formula; space group; system; functional; remark; result; expt.
Ga6Te5Se; -; 2D form; PBE+D3(BJ); doubtful: it includes the strain energy of another functional's geometry; energy of mixing from GaSe and GaTe as such sheets 4.646 meV/atom; -
mercury indium sulfide; #227; -; revPBE; -; hole mass (harmonic mean over directions) 0.954 m_e; -
H2InCrO4; #6; -; DFT-PBE; -; "lattice constant a 4.500 Å; lattice constant b 3.164 Å; lattice constant c 5.149 Å"; -
aluminum indium gallium sulfide AlInGa2S6; #146; -; PET-OMat-S (machine-learned potential); -; "shear modulus (Hill average) 25.35 GPa; Young's modulus (Hill average) 68.75 GPa; highest zone-centre vibration of the computed cell 354.5 cm⁻¹; energy of mixing from InGaS3 and AlGaS3 in the R3c structure 2.320 meV/atom; Poisson's ratio (Hill average) 0.356; longitudinal speed of sound in a polycrystal 5.296 km/s"; -
hexagonal zinc telluride(10-10) slab; #186; 3.7 Å film; HSE06@PBE; -; electron affinity 2.79 eV; ZnTe (F-43m): electron affinity 3.5 eV (approximate value)
CuPt-ordered InAlP2; R3m; (11-20) surface, 10.0 Å film; DFT-PBE; -; theoretical smallest direct gap 1.475 eV; In0.5Al0.5P (zincblende random alloy, F-43m): smallest direct gap 2.6 eV (film, low-temperature optical absorption)
WGeSi(110) slab; #107; 13.9 Å film; RPBE; -; work function 4.39 eV; -
NaTaO3; R-3c; -; DFT-PBEsol; -; volume 11.9 Å³/atom; NaTaO3 (Pnma): volume 11.74 Å³/atom (diffraction)
Ni3Sn4 intermetallic; #12; -; optB88-vdW; -; density of states within about 0.2 eV of the Fermi level 0.452 states/eV per atom; -
FeCoB; Fmmm; -; MACE-MPA-0 (machine-learned potential); -; volume 8.9 Å³/atom; -
Hg2SSe; P3m1; Al substituting for Hg (next to 1 S and 3 Se), 1 in 16; DFT-r2SCAN; -; "lattice constant a 4.264 Å; lattice constant c 14.01 Å; mean distance from the doped site to its 4 nearest neighbours 2.400 Å; change in volume per atom -0.691 %"; -
scandium gold tin germanide Sc2Au2SnGe; #115; -; PET-OMat-S (machine-learned potential); -; volume 21.9 Å³/atom; -
beta-brass (ZnCu); -; -; RPBE; -; density of states within about 0.4 eV of the Fermi level 0.256 states/eV per atom; -
WSSe; #164; -; PBE+D3(BJ); -; theoretical band gap 0.73 eV; WSSe (P3m1): optical gap 1.89 eV (film, 1 layer, 4 K, reflectance contrast and photoluminescence)
GeSb2Se2Te2; #166; Br_Se, 1 in 8; DFT-PBEsol; -; substitution energy -0.35 eV; -
TiNbAl6 intermetallic; #65; -; DFT-r2SCAN; doubtful: it includes the strain energy of another functional's geometry; energy of mixing from NbAl3 and TiAl3 in the I4/mmm structure 2.661 meV/atom; -
ZrHfSi2O8; #119; -; MACE-MPA-0+D3(BJ) (machine-learned potential); -; energy of mixing from HfSiO4 and ZrSiO4 in the I41/amd structure 0.394 meV/atom; -
Al4P3As; R3m; (11-20) surface, 5.9 Å film; DFT-PBEsol; -; "mean distance to the nearest neighbour 2.356 Å; distance between the film's outermost nuclei 4.518 Å; shortest distance between two atoms 2.322 Å"; -
perovskite barium zirconium sulfide(100) slab; -; 3.5 Å film; DFT-PBEsol; -; electron affinity 4.14 eV; -
K2SeS2; #36; -; DFT-PBEsol; -; mean electron effective mass 0.59 m_e; -
indium gallium sulfide InGaS3; #161; (11-20) facet, 12.7 Å film; DFT (LDA); doubtful: it includes the strain energy of another functional's geometry; surface energy 0.39 J/m2; -
potassium lanthanum titanium oxide KLaTi2O6; #121; (100) facet, 8.2 Å film; HSE03; -; theoretical smallest direct gap 3.626 eV; -
cesium scandium chloride CsScCl3; #221; -; SCAN; -; density of states within about 0.4 eV of the Fermi level 0.531 states/eV per atom; -
WMoIn2As2; C2/m; -; PET-OMat-S (machine-learned potential); -; lowest optical phonon at the zone centre (negative if imaginary) 57.14 cm⁻¹; -